Formula & Space group & Method & Volume [Å³ per atom] & expt. \\
\hline
ordered Sn$_{0.5}$Si$_{0.5}$O$_2$ & #5 & DFT-r2SCAN & 18 & - \\
CaAl$_2$Si$_2$ & #164 & MACE-MPA-0 (machine-learned potential) & 21 & volume 21.11 Å³/atom (diffraction) \\
Ir3Ni2PtCu3 & P31m & PET-OMat-S (machine-learned potential) & 13 & - \\
ordered Si$_{0.125}$Ge$_{0.875}$ & #215 & PET-OMAD-S (machine-learned potential) & 22 & - \\